First-principles data

PBEsol gives N substituting for O (next to 3 Al and 1 Mg) in MgZnAl4O8 [F-43m] (12.5% N) a computed widest gap near the Fermi level of 3.291 eV and a computed gap between filled and empty levels of 0.000 eV.

HSEsol predicts that the point defect Bi$_{\mathrm{Cd}}$ in CdZnTe$_{2}$ [P$\bar{4}$m2, no. 115] (dopant: Bi, 12.5%) has a computed widest gap near the Fermi level of 1.300 eV, a computed gap between filled and empty levels of 0.000 eV, a net spin moment of the cell of 0.998 μB and a largest spin moment on one atom of 0.027 μB.

PBE0 predicts that the neutral point defect Ga$_{\mathrm{Al}}$ in Al$_{2}$GaInSb$_{4}$ [I$\bar{4}$2m, no. 121] (32 atoms per supercell) has a computed widest gap near the Fermi level of 2.033 eV and a computed gap between filled and empty levels of 2.033 eV.

PBEsol predicts that KLaTi2O6 [P4/mmm] has a computed widest gap near the Fermi level of 1.856 eV and a computed gap between filled and empty levels of 1.856 eV.

PBE+D3 gives Cu3In2AlO6 [C2/m] a computed widest gap near the Fermi level of 0.526 eV and a computed gap between filled and empty levels of 0.526 eV.

PBE0 gives Na$_{4}$Br$_{3}$Cl [Pm$\bar{3}$m, no. 221] a computed widest gap near the Fermi level of 6.220 eV and a computed gap between filled and empty levels of 6.220 eV.

PBE0@PBE predicts that a neutral Ta vacancy in LiGeTaO5 [C2/c] (32-atom cell) has a computed widest gap near the Fermi level of 2.708 eV, a computed gap between filled and empty levels of 1.226 eV, a net spin moment of the cell of 5 μB and a largest spin moment on one atom of 0.538 μB.

HSE06@PBE predicts that the neutral point defect O$_{\mathrm{i}}$ in ZrHfGe$_{2}$O$_{8}$ [I$\bar{4}$, no. 82] (24 atoms per supercell) has a computed widest gap near the Fermi level of 6.091 eV and a computed gap between filled and empty levels of 6.091 eV.

PBE+D4 gives LiGaS2 [R3m] a computed widest gap near the Fermi level of 0.729 eV and a computed gap between filled and empty levels of 0.729 eV. Measurements on LiGaS2 (Pna21) find an optical gap of 4.02 eV (at 80 K, from a Tauc plot of absorption, on a single crystal).

r²SCAN+D4 gives SrSi$_{6}$N$_{8}$ [Imm2, no. 44] a computed widest gap near the Fermi level of 3.668 eV and a computed gap between filled and empty levels of 3.668 eV. Experiment gives it a band gap of 3.6 eV (powder, diffuse reflectance edge).

r²SCAN predicts that AlGaSb$_{2}$ [Cm, no. 8] has a computed widest gap near the Fermi level of 0.949 eV and a computed gap between filled and empty levels of 0.949 eV.

PBEsol gives rutile manganese(II) fluoride [P4$_{2}$/mnm, no. 136] a computed widest gap near the Fermi level of 1.906 eV and a computed gap between filled and empty levels of 1.906 eV. In the lab, MnF2 (P42/mnm) shows a band gap of 9.0 eV (rutile).